Calculated properties

SnHf<sub>3</sub>O<sub>8</sub> (C2/m)
functional: PBEsol
calculated bandgap: 2.71 eV

GaInAsP (Cc)
functional: HSE06
calculated bandgap: 1.30 eV

Sr3Ti2SnO9 (P-3m1)
functional: DD-RSH-CAM
calculated bandgap: 5.50 eV

chalcopyrite MgSiN<sub>2</sub> (I-42d)
functional: evGW0@PBEsol
calculated bandgap: 4.95 eV
measured: MgSiN2 (Pna21): band gap 5.6 eV (X-ray emission and absorption)

In<sub>5</sub>PAs<sub>3</sub>Sb (R3m)
functional: r2SCAN+D3(BJ)-ATM
calculated bandgap: 0.00 eV

Cr<sub>2</sub>V (I4/mmm)
functional: HSE06
calculated bandgap: 0.00 eV

IrAlLi<sub>2</sub>O<sub>4</sub> (P2/m)
functional: revM11
calculated bandgap: 9.47 eV

BaSO<sub>4</sub> (I4<sub>1</sub>/amd)
functional: TPSS
calculated bandgap: 5.99 eV

Li<sub>2</sub>KF<sub>3</sub> (Immm)
functional: HISS
calculated bandgap: 10.67 eV

2H-WS<sub>2</sub> (P6<sub>3</sub>/mmc), [11-20], [0001] shear strain component = +2.25%
functional: rVV10
calculated bandgap: 0.94 eV
measured: WS2 (layered van der Waals crystal, P63/mmc): band gap 1.4 eV (300 K, ionic liquid-gated ambipolar transistor transfer curves)

ordered In<sub>0.25</sub>Al<sub>0.75</sub>As (Amm2)
functional: HSE06
calculated bandgap: 1.87 eV

Zr<sub>2</sub>HfY (P4/mmm)
functional: r2SCAN
calculated bandgap: 0.00 eV

MoWTa (Amm2)
functional: WC
calculated bandgap: 0.00 eV

In<sub>4</sub>Cu<sub>2</sub>SbPSe<sub>4</sub> (C222), using the Cu<sub>2</sub>In<sub>4</sub>SbPTe<sub>4</sub> cell parameters
functional: HSE06
calculated bandgap: 0.15 eV

K<sub>4</sub>IBrCl<sub>2</sub>F<sub>4</sub> (Amm2), (001) in-plane biaxial strain of -3%
functional: HSE06
calculated bandgap: 3.22 eV

Zn<sub>3</sub>S<sub>2</sub>Te (P6<sub>3</sub>mc)
functional: PBEsol
calculated bandgap: 0.23 eV

Ta<sub>2</sub>Zn<sub>3</sub>O<sub>8</sub> (Cmce)
functional: DD-RSH-CAM+SOC
calculated bandgap: 6.84 eV
measured: Ta2Zn3O8 (C2/c): band gap 4.5 eV (powder, UV-Vis diffuse reflectance)

AlCdSbSe (R3m)
functional: revTPSS
calculated bandgap: 0.64 eV

SnO (Pca2<sub>1</sub>), P = 2 GPa
functional: HSE06
calculated bandgap: 2.11 eV
measured: SnO (P4/nmm) at ambient pressure: band gap 0.7 eV (indirect, approximate)

CsPS<sub>3</sub> (Immm)
functional: PBEsol
calculated bandgap: 1.80 eV

Ti<sub>2</sub>WS<sub>2</sub>Se<sub>4</sub> (Cm)
functional: LDA
calculated bandgap: 0.00 eV

SiGe (P-6m2)
functional: r2SCANh
calculated bandgap: 0.79 eV
measured: Si0.5Ge0.5 (alloy, amorphous): optical gap 1.45 eV (film, hydrogenated a-Si,Ge:H, about 50 at.% Ge, glow discharge, Tauc plot)

KCd2InSe4 (I-42m)
functional: PBEsol+D3(BJ)
calculated bandgap: 0.53 eV

AlNi<sub>2</sub>Nb (P6<sub>3</sub>/mmc)
functional: HSE06
calculated bandgap: 0.00 eV
measured: AlNi2Nb (Heusler, Fm-3m): band gap 0 eV (a metal, no gap)